Simulation summary

crystal  space group  system  expt.  theory  remark  result
Ba2SrTeO6  R-3  -  -  r²SCAN+U, scaled to measurement  -  energy of Mn²⁺'s emission from r2SCAN+U 2.39 eV
tetragonal Cd2CuGaTe4  I-42m  -  -  HSE06 hybrid DFT  -  calculated band gap 1.3 eV
rhombohedral Hg3La2O6  R-3c  (01-12) surface  -  r2SCAN meta-GGA  -  ionization potential 6.0 eV
orthorhombic NSbTi3  Cmcm  (130) surface  -  RPBE  -  adsorption energy of O by RPBE -2.70 eV
orthorhombic AgSTl  Pnma  -  -  a search for surface states (r²SCAN+rVV10)  -  calculated semilocal surface band gap 0.97 eV
monoclinic PdSe6V2  C2/m  -  -  r²SCAN+rVV10  -  formation energy -0.6 eV/atom
BaNd4Se6  Cmcm  -  -  r²SCAN+rVV10  -  bulk modulus 59 GPa
Pr5AgSn3  P63/mcm  (10-10) surface  -  r²SCAN+rVV10  -  surface energy 1.1 J/m2
Ag2GaAlSe4  I-4  (101) surface  -  HSE06, as a correction to r²SCAN+rVV10  -  ionisation energy by HSE06 at the most stable face 6.09 eV; electron affinity by HSE06 4.12 eV
tetragonal AlCuGeS4  I-4  -  -  HSE06 hybrid DFT  -  calculated least direct gap 3.16 eV; calculated band gap with spin-orbit coupling 2.94 eV
ε-dititanium nitride  P4_2/mnm  neutral N vacancy (VN)  -  r2SCAN meta-GGA  -  change of the net moment by a vacancy 0.00 μB
hexagonal Al3C4Hf2  P6_3/mmc  -  -  r2SCAN meta-GGA  -  formation energy -0.6 eV/atom
trigonal CdO6TeZr  P312  -  -  r²SCAN+rVV10  -  formation energy -2.0 eV/atom
tetragonal Mo3Si4  I4/mmm  N in an interstitial position (N_{i})  -  r2SCAN meta-GGA  -  binding energy of one added N atom -1.87 eV; volume that one added N atom takes up 10.9 Å³; change of the cell's net moment with one N atom added 0.00 μB
double perovskite Ca2O6ScTa  -  -  -  r2SCAN meta-GGA  -  magnetic moment 0.0 μB/atom
rhombohedral GaSmTe2  R-3m  -  -  HSE06+D3  -  density 6.59 g/cm³; energy above competing phases 127 meV/atom
cubic Li3Pd  Fm-3m  (100) surface  -  r2SCAN meta-GGA  -  surface energy 0.7 J/m2
rhombohedral ordered MgSn0.9375Ge0.0625O3  R3  -  -  r²SCANh  -  calculated band gap with spin-orbit coupling 4.52 eV; density 5.64 g/cm³; energy above competing phases 18 meV/atom
tetragonal Se2Ta5  I4/mmm  -  -  optB86b-vdW  -  barrier to sliding 7.76 meV/Å²; barrier to sliding, at the harder gap if there are two 7.76 meV/Å²
RhSbS  P213  -  -  HSE06 with spin-orbit coupling where it matters, averaged at 300 K, over all directions  -  mean hole mass in HSE06 0.39 mₑ
zinc-blende gallium(III) nitride  F-43m  Al in an interstitial position (Al_{i})  -  a hydrogen-like model (on r²SCAN's band mass)  a hydrogen-like estimate  defect's donor level, below the conduction-band bottom 0.03 eV; defect's deepest level, from the nearer band edge 0.22 eV
sphalerite-type cadmium selenide  -  -  CdSe (P63mc): volume 28.05 Å³/atom (diffraction)  r2SCAN meta-GGA  -  volume 29 Å³/atom
triclinic C6Ca3FeMg2O18  P-1  -  -  r²SCAN+U  -  shear modulus 42 GPa; Young's modulus 111 GPa
rhombohedral InO3Ta  R-3  -  -  r²SCAN+rVV10  -  density 6.76 g/cm³; energy above competing phases 92 meV/atom; cohesive energy 6.31 eV/atom